First-principles data

As measured, CdS0.6Te0.4 (alloy) has an optical gap of 1.54 eV (film, direct allowed transition, Tauc plot). At the TASK level, Cd$_{5}$S$_{3}$Te$_{2}$ (Imm2) shows a calculated band gap E$_{g}$ of 1.57 eV.
According to rVV10, C$_{6}$H$_{10}$INPbS$_{2}$ (P$\bar{1}$) (remark: doubtful) has an average electron effective mass of 2.34 m_0.
According to SevenNet-0 (machine-learned potential), Pt$_{5}$Co$_{2}$Fe (Cmmm) has a G$_{H}$ of 50.74 GPa, a VRH-averaged elastic modulus E of 140.8 GPa, a Poisson's ratio (Voigt–Reuss–Hill average) of 0.388, a polycrystalline longitudinal elastic wave velocity v$_{l}$ of 4.054 km s⁻¹, a transverse sound velocity v$_{t}$ of the polycrystalline aggregate of 1.735 km s⁻¹ and an elastic-constant Debye temperature T$_{D}$ of 241.3 K.
According to r²SCAN, SnPb$_{2}$HgTe$_{4}$ (P2/m) has a cell volume per atom of 32.5 Å³/atom.
At the r²SCAN level, Ga$_{2}$Al$_{3}$Na$_{3}$N$_{6}$ (P$\bar{6}$) shows an electronic density of states near the Fermi level (within about 0.4 eV) of 0.212 states/eV per atom.
Measurements on unstrained SiO2 (P6222) find a volume of 13.23 Å³/atom (diffraction). According to non-SCC DFTB (tight binding), high quartz (silicon dioxide) (-1.2% axial strain in the [0001] direction) has a cell volume per atom of 13.0 Å³/atom.
At the r²SCAN level, HgCdZn$_{3}$SeTe$_{4}$ (Pm) (+1.5% axial strain in the [010] direction) shows a distance from Hg to its farthest first-shell neighbor of 2.812 Å and an avg. transverse strain ε$_{T}$ of -0.468 %.
In the lab, V2O3 (R-3c) at ambient pressure shows a volume of 9.91 Å³/atom (diffraction). At the PBEsol level, corundum-type V2O3 (R-3c) (at 6 GPa) (remark: doubtful) shows a cell volume per atom of 9.2 Å³/atom.
Experiment gives unstrained ZnSiP2 (I-42d) a density of 3.39 g/cm³ (X-ray). Experiment gives unstrained ZnSiP2 (chalcopyrite, I-42d) a = 5.4, c = 10.441 Å (298 K). According to HSE06, chalcopyrite zinc silicon diphosphide ((110) biaxial strain, ε = -2.4%) has a unit cell dimension a of 5.380 Å, a c of 10.21 Å, a volumetric mass density of 3.494 g/cm3, an average nearest-neighbor distance of 2.252 Å, a d$_{min}$(Zn–first shell) of 2.338 Å and a distance from Zn to its farthest first-shell neighbor of 2.369 Å.
At the PBEsol level, MoY$_{2}$O$_{6}$ (Ccce) (remark: doubtful) shows an average electron effective mass of 2.45 m_0.
In experiments on PdTa2S6 (C2/m), the band gap is 0.82 eV (nanostructure, 3 layers). According to HSEsol, PdTa$_{2}$S$_{6}$ (C2/m) (under biaxial strain of +3% in the (100) plane, other dimensions fixed) has a calculated band gap E$_{g}$ of 0.59 eV.
According to r²SCAN, Pt$_{6}$Sr$_{2}$Si (C2/m) (+3% axial strain in the [100] direction) has an electronic density of states near the Fermi level (within about 0.2 eV) of 0.301 states/eV per atom, a total energy per atom referenced to zero strain of 7.723 meV per atom and a uniaxial stress (tension positive) of 4.388 GPa.